Simulation summary

Experiment gives unstrained CrCl3 (R-3) an ordered moment of 2.86 μB (single crystal, for Cr, 5.5 K, single-crystal neutron diffraction). Within rVV10, rhombohedral CrCl3 (R-3) (-1.5% uniaxial strain along [11-20]) is found to have a highest spin moment of any atom of 2.630 μB, a strain energy per atom of 0.999 meV/atom and a uniaxial stress σ (positive in tension) of -0.961 GPa. CaRuO3 (Pm-3m, cubic) (with the lattice vectors of SrRuO3) was studied in HSE06 hybrid DFT, where its highest spin moment of any atom equals 1.143 μB. RbK3VO4 (P-1) was studied in PBE+U, where its highest spin moment of any atom equals 0.960 μB. Cu2FeSnS4 (Fmm2) (+0.5% uniaxial strain along [100]) was studied in DFT-LDA, where its highest spin moment of any atom equals 3.163 μB. Experimentally, Pb2FeTaO6 (alloy, R3m) has an ordered moment of 3.08 μB (for Fe, 10 K, neutron powder diffraction). Pb2FeTaO6 (Fm-3m, cubic) (ferromagnetic order) was studied in r2SCAN meta-GGA, where its highest spin moment of any atom equals 3.964 μB. K5NiP2 (P63/mmc, hexagonal) was studied in DFT (PBE), where its highest spin moment of any atom equals 0.610 μB. Within DFT (PBE), Sc3Mn3B (Fd-3m, cubic) is found to have a highest spin moment of any atom of 2.770 μB. Experimentally, unstrained CrBr3 (rhombohedral layered, R-3) has an ordered moment of 2.74 μB (for Cr, 6 K, neutron powder diffraction). CrBr3 (R-3) (-1.5% uniaxial strain along [1-100]) was studied in DFT-LDA, where its highest spin moment of any atom equals 2.744 μB. CdMnTe2 (P3m1, trigonal) was studied in r2SCAN meta-GGA (remark: not the ground state), where its highest spin moment of any atom equals 4.313 μB. Within PBE+U, AgFeZn2F7 (Imma, orthorhombic) is found to have a highest spin moment of any atom of 3.800 μB. Within DFT (PBE), MnCoP (Pnma, orthorhombic) is found to have a highest spin moment of any atom of 2.740 μB. HfTiV2O8 (Pm, monoclinic) was studied in r2SCAN meta-GGA, where its highest spin moment of any atom equals 0.955 μB.